According to BLYP, ZnTe (zinc telluride) has a shear modulus (isotropic average) of 21.1 GPa, an orientation-averaged Young's modulus of 52.8 GPa, an aggregate Poisson's ratio of 0.254, a C11 of 54.9 GPa, a C12 of 26.2 GPa and a C13 of 26.2 GPa. As measured, it has a shear modulus of 23.5 GPa, a Young's modulus of 64 GPa (zincblende, isotropic polycrystal average), a Poisson's ratio of 0.3 (isotropic average of measured elastic constants), a C11 of 71.3 GPa (300 K) and a C12 of 40.78 GPa (cubic, single crystal, 298 K, constant E).
According to B3LYP, fluorite cadmium fluoride has a shear modulus (isotropic average) of 29.7 GPa, an orientation-averaged Young's modulus of 81.2 GPa, an aggregate Poisson's ratio of 0.365, a C11 of 176 GPa, a C12 of 62.4 GPa and a C13 of 62.4 GPa. Experiment gives it a shear modulus of 33.01 GPa (fluorite, 295 K, Hill average of single-crystal constants, ultrasonic pulse), a Poisson's ratio of 0.36 (fluorite, 295 K, Hill average of single-crystal constants, ultrasonic pulse), a C11 of 182.7 GPa (fluorite, single crystal, 300 K, ultrasonic) and a C12 of 66.2 GPa (fluorite, single crystal, 295 K).
At the DFT (PBEsol) level, PdErSb [F-43m, No. 216] shows a shear modulus (isotropic average) of 50.6 GPa, an orientation-averaged Young's modulus of 131 GPa, an aggregate Poisson's ratio of 0.289, a C11 of 164 GPa, a C12 of 72.8 GPa and a C13 of 72.8 GPa. In the lab, it shows a Young's modulus of 123 GPa (half-Heusler, polycrystal, PEM).
According to revPBE, KCl (potassium chloride) has a shear modulus (isotropic average) of 7.88 GPa, an orientation-averaged Young's modulus of 19.6 GPa, an aggregate Poisson's ratio of 0.246, a C11 of 26.7 GPa, a C12 of 6.0 GPa and a C13 of 6.0 GPa. In the lab, it shows a shear modulus of 10 GPa (cubic, polycrystal, 293 K), a Young's modulus of 25 GPa (cubic, 293 K, polycrystal average from single-crystal data), a Poisson's ratio of 0.27 (sylvite), a C11 of 39.8 GPa (rock-salt, single crystal, 293 K) and a C12 of 6.9 GPa (cubic, single crystal, 298 K, adiabatic).
According to optB86b-vdW, CsCl-type TmCd [Pm-3m] has a shear modulus (isotropic average) of 29.7 GPa, an orientation-averaged Young's modulus of 77.7 GPa, an aggregate Poisson's ratio of 0.307, a C11 of 86.0 GPa, a C12 of 57.7 GPa and a C13 of 57.7 GPa.
At the optB86b-vdW level, Th3P4-type La₃S₄ shows a shear modulus (isotropic average) of 35.0 GPa, an orientation-averaged Young's modulus of 91.9 GPa, an aggregate Poisson's ratio of 0.314, a C11 of 131 GPa, a C12 of 58.1 GPa and a C13 of 58.1 GPa.
According to PBE0, rock-salt calcium selenide has a shear modulus (isotropic average) of 34.8 GPa, an orientation-averaged Young's modulus of 85.0 GPa, an aggregate Poisson's ratio of 0.220, a C11 of 111 GPa, a C12 of 20.1 GPa and a C13 of 20.1 GPa.
According to MS2, Mo₂BC (molybdenum borocarbide) [Cmcm, No. 63] has a shear modulus (isotropic average) of 195 GPa, an orientation-averaged Young's modulus of 490 GPa, an aggregate Poisson's ratio of 0.258, a C11 of 557 GPa, a C12 of 218 GPa and a C13 of 230 GPa. Experiment gives it a Young's modulus of 460 GPa (orthorhombic).
At the AM05 level, Si (silicon) shows a shear modulus (isotropic average) of 62.1 GPa, an orientation-averaged Young's modulus of 152 GPa, an aggregate Poisson's ratio of 0.226, a C11 of 156 GPa, a C12 of 60.7 GPa and a C13 of 60.7 GPa. In the lab, it shows a shear modulus of 63.7 GPa (300 K, sqrt(C44(C11-C12)/2) from single-crystal constants), a Young's modulus of 160 GPa (roughly), a Poisson's ratio of 0.279, a C11 of 165.7 GPa (single crystal, 298 K, adiabatic), a C12 of 63.9 GPa (diamond, single crystal, pure) and a C13 of 63.9 GPa (single crystal, literature standard; sample axes, axes 1 and 2 not cube axes).
According to PBE+D3, thenardite-type cadmium orthosilicate has a shear modulus (isotropic average) of 41.0 GPa, an orientation-averaged Young's modulus of 110 GPa, an aggregate Poisson's ratio of 0.345, a C11 of 177 GPa, a C12 of 62.8 GPa and a C13 of 127 GPa.
At the B3LYP level, V2AlC MAX phase [P63/mmc] shows a shear modulus (isotropic average) of 133 GPa, an orientation-averaged Young's modulus of 320 GPa, an aggregate Poisson's ratio of 0.204, a C11 of 349 GPa, a C12 of 67.5 GPa and a C13 of 118 GPa. In the lab, it shows a shear modulus of 116 GPa, a Young's modulus of 235 GPa and a Poisson's ratio of 0.2 (211 MAX phase).
At the vdW-DF-cx level, hcp magnesium [P6₃/mmc, No. 194] shows a shear modulus (isotropic average) of 18.1 GPa, an orientation-averaged Young's modulus of 46.4 GPa, an aggregate Poisson's ratio of 0.280, a C11 of 60.3 GPa, a C12 of 27.1 GPa and a C13 of 19.8 GPa. In experiments on it, the shear modulus is 17.3 GPa (hcp, polycrystal), the Young's modulus is 45 GPa (soft), the Poisson's ratio is 0.28 (hcp, 298 K), the C11 is 59.4 GPa (single crystal, 298 K), the C12 is 25 GPa (hexagonal, single crystal, 298 K, adiabatic) and the C13 is 21.63 GPa (hcp, 160 K).
At the PBE0 level, ilmenite iron(II) titanate shows a shear modulus (isotropic average) of 66.9 GPa, an orientation-averaged Young's modulus of 179 GPa, an aggregate Poisson's ratio of 0.340, a C11 of 324 GPa, a C12 of 170 GPa and a C13 of 118 GPa.
According to vdW-DF2, K₂Mg(CO₃)₂ (potassium magnesium carbonate) [R-3m, No. 166] has a shear modulus (isotropic average) of 27.7 GPa, an orientation-averaged Young's modulus of 72.2 GPa, an aggregate Poisson's ratio of 0.303, a C11 of 163 GPa, a C12 of 53.5 GPa and a C13 of 30.2 GPa.
At the HSEsol level, MnP-type nickel monosilicide shows a shear modulus (isotropic average) of 98.3 GPa, an orientation-averaged Young's modulus of 253 GPa, an aggregate Poisson's ratio of 0.286, a C11 of 318 GPa, a C12 of 190 GPa and a C13 of 104 GPa. In the lab, NiSi (Pnma) shows a Young's modulus of 132 GPa (average for polycrystalline thin film).
According to r2SCAN0, Al (aluminum) has a shear modulus (isotropic average) of 47.3 GPa, an orientation-averaged Young's modulus of 122 GPa, an aggregate Poisson's ratio of 0.287, a C11 of 162 GPa, a C12 of 61.9 GPa and a C13 of 61.9 GPa. Experimentally, Al (Fm-3m) has a shear modulus of 26.2 GPa (fcc, 99.996 mass% purity), a Young's modulus of 70 GPa (thin rod), a Poisson's ratio of 0.34 (face-centered cubic), a C11 of 106.75 GPa (single crystal, 298 K) and a C12 of 61.3 GPa (cubic, single crystal, 298 K).
According to DFT (r2SCAN), KF (potassium fluoride) [Fm-3m, No. 225] has a shear modulus (isotropic average) of 18.2 GPa, an orientation-averaged Young's modulus of 46.5 GPa, an aggregate Poisson's ratio of 0.281, a C11 of 77.4 GPa, a C12 of 14.4 GPa and a C13 of 14.4 GPa. Experimentally, KF (Fm-3m) has a shear modulus of 16 GPa, a Young's modulus of 41 GPa, a Poisson's ratio of 0.28, a C11 of 64.9 GPa (cubic, single crystal, 295 K) and a C12 of 15.2 GPa (cubic, single crystal, 295 K).
At the B3LYP level, YAlO3 [Pnma] shows a shear modulus (isotropic average) of 119 GPa, an orientation-averaged Young's modulus of 298 GPa, an aggregate Poisson's ratio of 0.252, a C11 of 310 GPa, a C12 of 138 GPa and a C13 of 119 GPa.
According to rev-vdW-DF2, CTGS (CTGS) has a shear modulus (isotropic average) of 37.1 GPa, an orientation-averaged Young's modulus of 99.7 GPa, an aggregate Poisson's ratio of 0.344, a C11 of 151 GPa, a C12 of 74.1 GPa and a C13 of 76.5 GPa. Measurements on it find a C11 of 159.8 GPa (4.2 K, ultrasonic pulse-echo), a C12 of 75.2 GPa (impedance and pulse-echo) and a C13 of 77.6 GPa (296 K, at constant electric field).
According to DFT (r2SCAN), ErVO4 [I41/amd] has a shear modulus (isotropic average) of 56.5 GPa, an orientation-averaged Young's modulus of 151 GPa, an aggregate Poisson's ratio of 0.332, a C11 of 270 GPa, a C12 of 56.1 GPa and a C13 of 94.1 GPa. In experiments on it, the C11 is 256.6 GPa (Brillouin scattering), the C12 is 53 GPa (Brillouin scattering) and the C13 is 79 GPa (Brillouin scattering).
At the OFR2 level, Ta2AlC MAX phase [P63/mmc] shows a shear modulus (isotropic average) of 125 GPa, an orientation-averaged Young's modulus of 313 GPa, an aggregate Poisson's ratio of 0.247, a C11 of 349 GPa, a C12 of 130 GPa and a C13 of 138 GPa. Experiment gives it a shear modulus of 121 GPa (211 MAX phase), a Young's modulus of 292 GPa (211 MAX phase) and a Poisson's ratio of 0.2 (211 MAX phase).
At the DFT (LDA) level, Mg3Al2Si3O12 [Ia-3d] shows a shear modulus (isotropic average) of 92.5 GPa, an orientation-averaged Young's modulus of 236 GPa, an aggregate Poisson's ratio of 0.279, a C11 of 304 GPa, a C12 of 115 GPa and a C13 of 115 GPa. As measured, it has a shear modulus of 90 GPa (garnet, 298 K), a Poisson's ratio of 0.27 (pyrope, 298 K), a C11 of 295 GPa (pyrope, garnet, single crystal, 298 K) and a C12 of 111.1 GPa (pyrope, garnet, single crystal, 298 K).
At the HSEsol level, α-tin [Fd-3m, No. 227] shows a shear modulus (isotropic average) of 28.3 GPa, an orientation-averaged Young's modulus of 70.9 GPa, an aggregate Poisson's ratio of 0.252, a C11 of 74.5 GPa, a C12 of 34.3 GPa and a C13 of 34.3 GPa. Experimentally, it has a C11 of 69 GPa (cubic, single crystal) and a C12 of 29 GPa (diamond). Experimentally, Sn (I41/amd) has a shear modulus of 18.4 GPa (cast) and a Poisson's ratio of 0.34 (polycrystal, rolled). Experimentally, Sn (body-centred tetragonal, I41/amd) has a Young's modulus of 55 GPa.
According to revPBE+D3, titanium tin carbide MAX phase has a shear modulus (isotropic average) of 110 GPa, an orientation-averaged Young's modulus of 268 GPa, an aggregate Poisson's ratio of 0.213, a C11 of 293 GPa, a C12 of 83.9 GPa and a C13 of 87.4 GPa. As measured, it has a shear modulus of 83.9 GPa, a Young's modulus of 207.4 GPa and a Poisson's ratio of 0.24.
At the BLYP level, spinel V₂FeO₄ shows a shear modulus (isotropic average) of 43.5 GPa, an orientation-averaged Young's modulus of 120 GPa, an aggregate Poisson's ratio of 0.382, a C11 of 212 GPa, a C12 of 150 GPa and a C13 of 150 GPa.
According to vdW-DF3-opt2, chalcopyrite copper indium telluride has a shear modulus (isotropic average) of 18.8 GPa, an orientation-averaged Young's modulus of 49.8 GPa, an aggregate Poisson's ratio of 0.322, a C11 of 61.9 GPa, a C12 of 39.4 GPa and a C13 of 38.5 GPa. As measured, it has a Young's modulus of 64 GPa (chalcopyrite, ultrasound) and a Poisson's ratio of 0.313.
At the r2SCAN+D4 level, cyanospinel potassium tetracyanozincate shows a shear modulus (isotropic average) of 4.15 GPa, an orientation-averaged Young's modulus of 11.7 GPa, an aggregate Poisson's ratio of 0.404, a C11 of 28.0 GPa, a C12 of 16.5 GPa and a C13 of 16.5 GPa.
According to rev-vdW-DF2, B1 lanthanum monotelluride has a shear modulus (isotropic average) of 22.8 GPa, an orientation-averaged Young's modulus of 60.5 GPa, an aggregate Poisson's ratio of 0.329, a C11 of 154 GPa, a C12 of 11.4 GPa and a C13 of 11.4 GPa.
According to BEEF-vdW, TiBi₁₂O₂₀ [I23, No. 197] has a shear modulus (isotropic average) of 26.4 GPa, an orientation-averaged Young's modulus of 67.0 GPa, an aggregate Poisson's ratio of 0.269, a C11 of 102 GPa, a C12 of 21.5 GPa and a C13 of 21.5 GPa. Experiment gives it a C11 of 125 GPa (295 K) and a C12 of 28 GPa (295 K).
According to r2SCAN+rVV10, Ti₃GeC₂ MAX phase has a shear modulus (isotropic average) of 140 GPa, an orientation-averaged Young's modulus of 339 GPa, an aggregate Poisson's ratio of 0.206, a C11 of 383 GPa, a C12 of 99.0 GPa and a C13 of 101 GPa. When it is measured, the shear modulus is 145 GPa (polycrystal, 298 K, resonant ultrasound spectroscopy), the Young's modulus is 340 GPa and the Poisson's ratio is 0.19 (300 K, ultrasonic pulse echo).
According to HSEsol, iron pyrite (FeS₂) has a shear modulus (isotropic average) of 155 GPa, an orientation-averaged Young's modulus of 348 GPa, an aggregate Poisson's ratio of 0.127, a C11 of 422 GPa, a C12 of 22.4 GPa and a C13 of 22.4 GPa. Measurements on FeS2 (Pa-3) find a shear modulus of 132.5 GPa (pyrite), a Young's modulus of 286.8 GPa (pyrite, 298 K, average value), a Poisson's ratio of 0.16 (pyrite, isotropic mean value for mineral), a C11 of 366 GPa (pyrite) and a C12 of 30.8 GPa (pyrite, single crystal, 298 K).
At the DFT (PBEsol) level, LuNi₂B₂C (lutetium nickel borocarbide) [I4/mmm, No. 139] shows a shear modulus (isotropic average) of 79.5 GPa, an orientation-averaged Young's modulus of 212 GPa, an aggregate Poisson's ratio of 0.330, a C11 of 299 GPa, a C12 of 177 GPa and a C13 of 147 GPa. Measurements on LuNi2B2C (I4/mmm) find a C11 of 293.9 GPa (77 K, ultrasonic phase method) and a C12 of 163.4 GPa (77 K, ultrasonic phase method).